{"formula": "sodium strontium phosphide NaSrP", "sg": "P-62m", "case": "(0001) in-plane biaxial strain of -1%", "xc": "PET-MAD-S 1.6 (machine-learned potential)", "remark": "without LO-TO splitting", "highest Γ-point phonon frequency [cm^-1]": 257}
{"formula": "K1 P2 Sb1", "sg": "Fd-3m", "xc": "SevenNet-l3i5 (machine-learned potential)", "remark": "without LO-TO splitting", "highest Γ-point phonon frequency [cm^-1]": 337}
{"formula": "heazlewoodite (trinickel disulfide)", "case": "(0001) in-plane biaxial strain of -1.5%", "experimental value": "unstrained Ni3S2 (R32): highest zone-centre phonon = 351 cm⁻¹ (Raman)", "xc": "DFT-PBE", "remark": "without LO-TO splitting", "highest Γ-point phonon frequency [cm^-1]": 362}
{"formula": "RbYS2", "sg": "R-3m", "xc": "PET-OMAD-S (machine-learned potential)", "remark": "without LO-TO splitting", "highest Γ-point phonon frequency [cm^-1]": 265}
{"formula": "ordered NiAs0.5Sb0.5", "sg": "P-6m2", "xc": "DFT-PBEsol", "remark": "without LO-TO splitting", "highest Γ-point phonon frequency [cm^-1]": 290}
{"formula": "2H-tungsten diselenide", "case": "(0001) in-plane biaxial strain of +1%", "experimental value": "unstrained WSe2 (P63/mmc): highest zone-centre phonon = 310 cm⁻¹ (resonant Raman scattering)", "xc": "GFN1-xTB (tight binding)", "remark": "without LO-TO splitting", "highest Γ-point phonon frequency [cm^-1]": 307}
{"formula": "ordered NaTa0.5Nb0.5O3", "sg": "P4/mmm", "xc": "MACE-MPA-0+D3(BJ) (machine-learned potential)", "remark": "without LO-TO splitting", "highest Γ-point phonon frequency [cm^-1]": 905}
{"formula": "TiMo intermetallic", "sg": "Cmmm", "xc": "DFT-PBE", "remark": "without LO-TO splitting", "highest Γ-point phonon frequency [cm^-1]": 229}
{"formula": "Ba2AlNbO6 (barium aluminum niobate)", "sg": "Fm-3m", "xc": "DFT-PBEsol", "remark": "without LO-TO splitting", "highest Γ-point phonon frequency [cm^-1]": 755}
{"formula": "inverse perovskite Ca3PbO", "xc": "DFT-r2SCAN", "remark": "without LO-TO splitting", "highest Γ-point phonon frequency [cm^-1]": 295}
{"formula": "ordered Zn0.75Hg0.25Se0.25S0.25Te0.5", "sg": "P3m1", "xc": "Stillinger-Weber (force field)", "remark": "without LO-TO splitting", "highest Γ-point phonon frequency [cm^-1]": 411}
{"formula": "C1 N1 Ti1 Zr1", "sg": "P4/mmm", "xc": "DFT-PBEsol", "remark": "without LO-TO splitting", "highest Γ-point phonon frequency [cm^-1]": 639}